NaNbO3 in Pna21, +3% biaxial strain in the (001) plane; LDA (remark: doubtful); cell length c: 7.562 Å; mean nearest-neighbour (NN) spacing: 1.977 Å; minimum first-shell distance around Nb: 1.860 Å; longest Nb–X distance (X = first-shell neighbor): 2.142 Å; perpendicular strain ε⊥ along the (001) normal: -2.602 %
NaLiNb2O6 in R3, +1% biaxial strain in the (10-10) plane; GGA-PBE; V/N: 11.9 A^3/atom
AuH4Na3O4 in Cm; HSE06@PBE; computed band gap: 1.33 eV
AlAs2Ga3Sb2 in Cm; SevenNet-0 (machine-learned potential); Debye temperature from elastic wave velocities: 219.8 K
zinc-blende indium phosphide in F-43m, biaxially strained by +2% in the (001) plane; PET-OMat-S+D3(BJ) (machine-learned potential); V/N: 26.0 A^3/atom [experiment: unstrained InP (F-43m): volume 25.27 Å³/atom (diffraction)]
C15 TaV2; GGA-PBE; V/N: 15.1 A^3/atom [experiment: volume 15.29 Å³/atom (diffraction)]
N3Nb2Ta in Amm2, uniaxially strained by +1.5% along [100]; GGA-PBE; computed band gap: 0.00 eV
hexagonal BaVSe3 in P63/mmc, -3% biaxial strain in the (0001) plane; MACE-MPA-0 (machine-learned potential); energy difference ΔE with respect to the unstrained lattice: 12.16 meV atom⁻¹; direction-averaged in-plane stress σip (positive for tension): -2.797 GPa
sinoite (disilicon dinitride oxide), uniaxial [100] strain of +2%, laterally clamped; GGA-PBE; mh* (harmonic average over directions): 1.984 m0; axial stress under uniaxial loading (tensile positive): 6.267 GPa
MoO12W3 in Pmm2; CHGNet 0.3.0 (machine-learned potential); V/N: 14.5 A^3/atom
Al3In2Sb5 in R3m; GGA-PBE; V/N: 32.3 A^3/atom
high quartz (silica); r²SCAN; computed smallest direct gap: 6.496 eV [experiment: SiO2 (P42/mnm): optical gap 8.75 eV (single crystal, 290 K, optical absorption threshold)]
Ga3Mo2Ni9 in P-3m1; GGA-PBE; ΔHf: 0.14 eV/atom
zinc germanium nitride in R3m, at a pressure of 12 GPa; PW91 (remark: without LO-TO splitting); highest phonon wavenumber at q = 0 (without LO–TO splitting): 800 cm⁻¹ [experiment: ZnGeN2 (Pna21) at ambient pressure: highest zone-centre phonon 785.9 cm⁻¹ (single crystal, polarized micro-Raman)]
AlPt3 in P4/mbm; PET-OMat-S (machine-learned potential); V/N: 15.1 A^3/atom
8H-silicon carbide in P63mc, uniaxial [11-20] strain of +1.5%, laterally clamped; optB88-vdW; computed smallest direct gap: 2.985 eV [experiment: unstrained SiC (cubic, F-43m): smallest direct gap 6.0 eV (300 K)]
In2AuSb3 in Imm2; r²SCAN; Debye temperature from elastic wave velocities: 113.5 K
S6TiZr2, freestanding sheet, uniaxial strain εyy = -2.4%, y in-plane and ⊥ shortest lattice vector; GGA-PBE; electron affinity (EA): 5.54 eV
Ba2SrTi3O9 in Cmmm, +2% biaxial strain in the (001) plane; rigid-ion Morse (force field); V/N: 12.8 A^3/atom
Pd in Fm-3m; r²SCAN; V/N: 15.0 A^3/atom [experiment: volume 14.75 Å³/atom (diffraction)]
AlBi2O6Sc in R3; GGA-PBE (remark: doubtful); mh* (harmonic average over directions): 1.991 m0
GeSi2 in P3m1; GFN1-xTB (tight binding); V/N: 22.7 A^3/atom
Al5Co2Ru3 in P2/m; GGA-PBE; minimum first-shell distance around Al: 2.509 Å; longest Al–X distance (X = first-shell neighbor): 3.020 Å
Bi2RuFeO6 in R3, -2.4% biaxial strain in the (0001) plane; MACE-MPA-0 (machine-learned potential); energy difference ΔE with respect to the unstrained lattice: 9.508 meV atom⁻¹; direction-averaged in-plane stress σip (positive for tension): -4.955 GPa
NaSb2Te4Tl in C2/m; PET-OMAD-S (machine-learned potential); V/N: 31.7 A^3/atom
MoS4W in P-3m1; PBE+D3(BJ); ΔHf: -0.99 eV/atom
Al2AsInSr in P3m1; r²SCAN; V/N: 25.8 A^3/atom
AsO8PSc2 in I-4m2; B3LYP; computed smallest direct gap: 6.535 eV
AlIn3Sb4 in P3m1; GGA-PBEsol (remark: doubtful); elastic stiffness coefficient c44: 16.10 GPa; VRH Poisson's ratio: 0.298; Vickers hardness predicted by an empirical model: 2.921 GPa; aggregate compressional wave velocity VP: 3.543 km s⁻¹; transverse acoustic velocity vT in polycrystalline form: 1.900 km s⁻¹; Debye temperature from elastic wave velocities: 196.4 K
NbSSe, freestanding sheet, uniaxial strain εyy = +4.5%, y in-plane and ⊥ shortest lattice vector; GGA-PBEsol; D(E) averaged from about 0.2 eV below to about 0.2 eV above EF: 0.916 states/eV per atom; energy difference ΔE with respect to the unstrained lattice: 17.55 meV atom⁻¹; in-plane uniaxial stress (+ tensile, − compressive): 3.890 N/m
Cd2O4SnZn in Pmm2, uniaxially strained by -1.5% along [001]; HSE06@PBE; computed band gap: 1.42 eV
BiGaNi3Zn3 in Amm2; PET-OMat-S (machine-learned potential); softest optical mode frequency at q = 0 (negative if unstable): 51.85 cm⁻¹